Within GW (G0W0@r2SCAN), ordered YIn0.75Ga0.25O3 [No. 2] is found to have a calculated direct band gap of 4.649 eV.
Cd4Hg2S5Se [No. 156] was studied in HSEsol, where its calculated direct band gap equals 0.730 eV.
In8AlGaP6Sb4 [C2] was studied in HSE03+SOC, where its calculated direct band gap equals 0.350 eV.
Within PBE0, Al6PAs5 [R3] (on the lattice of Ga6PAs5) is found to have a calculated direct band gap of 3.323 eV and a median photon energy of the optical transitions of 5.920 eV.
C3H9ClPb [No. 11] (at 4 gigapascals) was studied in HISS+SOC, where its calculated direct band gap equals 5.831 eV and its hole effective mass (harmonic mean over directions) equals 2.975 m_0.
LaTaO4 [I41/a] (at 20 GPa) was studied in HSE12s, where its calculated direct band gap equals 6.464 eV.
Within evGW0@r2SCAN, CdAuF5 [No. 2] ((001) in-plane biaxial strain of -1.5%) is found to have a calculated direct band gap of 6.901 eV.
Within HSE06+D3, ordered In0.5Ga0.5Cl3 [No. 5] (at the lattice parameters of InAlCl6) is found to have a calculated direct band gap of 5.320 eV, a VRH shear modulus G of 7.54 GPa, a Young's modulus (Voigt–Reuss–Hill average) of 19.53 GPa and a Poisson's ratio (Hill) of 0.295.
ordered Hf0.5Zr0.5SiO4 [No. 6] was studied in HSE, where its calculated direct band gap equals 6.067 eV.
YInPb2O7 [Imma] was studied in optB88-vdW, where its calculated direct band gap equals 0.316 eV.
Within TASK, TlTaF6 [No. 148] is found to have a calculated direct band gap of 6.208 eV.
Li2MoSe4 [No. 227] was studied in r²SCAN, where its calculated direct band gap equals 0.631 eV.
Within GGA-PBEsol, ordered K0.75Na0.25Cl2F [No. 139] is found to have a calculated direct band gap of 2.150 eV.
Cd3S2Te [No. 8] ((001) in-plane biaxial strain of +4.5%) was studied in HSE, where its calculated direct band gap equals 1.380 eV and its avg. in-plane stress (+ = tension) equals 3.656 GPa.
Ca4BiSe2Cl [No. 139] was studied in B1WC, where its calculated direct band gap equals 1.947 eV.
Within DD-RSH-CAM, CSe2 [P42/mnm] is found to have a calculated direct band gap of 4.234 eV.
Within r²SCAN, cubic RbCdF3 is found to have a calculated direct band gap of 5.514 eV.
Within evGW@r2SCAN, Cd5Hg2STe6 [Cm] (+2.4% biaxial strain in the (001) plane) is found to have a calculated direct band gap of 0.836 eV.
Within EV93, C4H8N2O2Se [No. 2] is found to have a calculated direct band gap of 2.629 eV.
TeO2 [No. 46] ([001], [100] shear strain component = +3%) was studied in HSE, where its calculated direct band gap equals 4.012 eV. Experiment gives unstrained TeO2 (alpha-TeO2 (paratellurite), P41212) a smallest direct gap of 3.79 eV (powder, diffuse reflectance spectroscopy).
Ca3Mg2Cu2P4 [P-3m1] was studied in GW (G0W0@HSE06), where its calculated direct band gap equals 2.155 eV and its median photon energy of the optical transitions equals 4.688 eV.
AgCdGaTe2Se [No. 9] (+3% biaxial strain in (100), no Poisson relaxation) was studied in HSE, where its calculated direct band gap equals 0.844 eV and its avg. in-plane stress (+ = tension) equals 2.816 GPa.
ordered Hg0.4Cd0.6Te [No. 160] ((11-20) in-plane biaxial strain of +2%) was studied in HSE, where its calculated direct band gap equals 0.544 eV, its E(ε) − E(0) equals 5.685 meV atom⁻¹ and its avg. in-plane stress (+ = tension) equals 1.349 GPa.
Within r2SCAN+D3(BJ), C5FeO5 [No. 15] (at 1.5 gigapascals) is found to have a calculated direct band gap of 3.820 eV.